Computed values

Compound & Symmetry & Case & Theory & Calculated band gap [eV] & experiment \\
\hline
In3Sn & Pm-3m & - & N12-SX & 0.00 & In3Sn (I4/mmm): band gap = 0 eV (a metal, no gap) \\
Cd4ZnSTe4 & R3m & -1.5% biaxial strain in the (11-20) plane & DFT-PBEsol & 0.30 & - \\
MgAl2TiO6 & R3 & -2.4% uniaxial strain parallel to [0001] & evGW0@PBEsol & 6.54 & - \\
La2Rh4NiPdB2 & I4/mmm & - & HISS & 0.00 & - \\
AuBiF4 & I41/amd & - & vdW-DF & 1.85 & - \\
BaCu2GeS4 & P3121 & +1.6% biaxial strain in the (0001) plane & TASK & 1.81 & unstrained BaCu2GeS4 (P3121): band gap = 2.47 eV (powder) \\
YLu2F3Br6 & C2/m & ε = +1% along [001], all other strain components zero & HSE06+D3(BJ) & 4.85 & - \\
MgCu5 & P6/mmm & - & mBEEF & 0.00 & - \\
V2WIn & P4/mmm & using the Ti2WIn cell parameters & HISS & 0.00 & - \\
Ga2AlBSb4 & P-42m & - & HSEsol & 0.52 & - \\
Ca3PbF8 & Pm-3m & +0.8% biaxial strain parallel to (001) & DFT-HSE06 & 6.42 & - \\
pyrochlore Lu2Zr2O7 & - & - & optB88-vdW & 2.51 & - \\
NiAl2 & P-62m & on the lattice of IrAl2 & HSE03 & 0.00 & - \\
Ti4NiPt3Ge4 & P-43m & - & DFT-r2SCAN & 0.80 & - \\
ZrRuCoSi2 & I-4m2 & - & HISS & 0.00 & - \\
Ga5P3As2 & R3m & - & r2SCANh & 2.11 & GaAs0.4P0.6 (alloy, F-43m): band gap = 2.1 eV (300 K) \\